Task: estimate the GGA-PBEsol result for rock-salt CaS (Fm-3m, #225) (under 3 GPa).
Answer: mean lattice thermal conductivity at 300 K 38.47 W/(m K) and mean lattice thermal conductivity at 300 K with a single isotope of each element 41.67 W/(m K)

Q: What does PET-OMAD-S (machine-learned potential) give for C2K2Pd (P-3m1, #164) (uniaxial [0001] strain of +0.5%)?
A: The mean lattice thermal conductivity at 300 K is 5.471 W/(m K), the lattice thermal conductivity across the c axis at 300 K is 1.775 W/(m K), the lattice thermal conductivity along the c axis at 300 K is 12.86 W/(m K) and the mean lattice thermal conductivity at 300 K with a single isotope of each element is 5.648 W/(m K).

Q: What does PET-OMat-S (machine-learned potential) give for ordered Ga0.5Sc0.5N (P3m1, #156)?
A: The mean lattice thermal conductivity at 300 K is 45.96 W/(m K), the lattice thermal conductivity across the c axis at 300 K is 54.48 W/(m K), the lattice thermal conductivity along the c axis at 300 K is 28.90 W/(m K) and the mean lattice thermal conductivity at 300 K with a single isotope of each element is 47.60 W/(m K).

When unstrained CdTe (F-43m) is measured, the thermal conductivity is 7.5 W/(m K) (300 K) and the thermal conductivity is 0.06 W/(cm K), or 6 W/(m K) (298 K, approximate value). When unstrained CdTe (zincblende, F-43m) is measured, the thermal conductivity is 0.06 W/(cm K).
Task: estimate the PET-OMAD-S (machine-learned potential) result for zinc-blende CdTe (F-43m, #216) ((001) biaxial strain, ε = -1.5%).
Answer: mean lattice thermal conductivity at 300 K 6.571 W/(m K), lattice thermal conductivity across the c axis at 300 K 6.464 W/(m K), lattice thermal conductivity along the c axis at 300 K 6.785 W/(m K) and mean lattice thermal conductivity at 300 K with a single isotope of each element 6.740 W/(m K)